Calculated properties

rock salt BaTe [Fm-3m], biaxial ε∥ = +2%, (110) plane
functional: PBE+D3(BJ)
mean atomic volume: 44 Å3/atom
experimental value: unstrained BaTe (Fm-3m): volume 42.62 Å³/atom (diffraction)

TiSiC2 [P-4m2], biaxial ε∥ = -1%, (110) plane
functional: BLYP
average electron effective mass: 0.53 m₀

rock salt CaS [Fm-3m], external pressure of 4 GPa
functional: DFT (LDA)
direction-averaged hole mass mh (harmonic mean): 0.429 m₀

fluorite-type AuGa2, external pressure of 5 GPa
functional: DFT-PBEsol
remark: without LO-TO splitting
top zone-centre optical mode: 168 cm^-1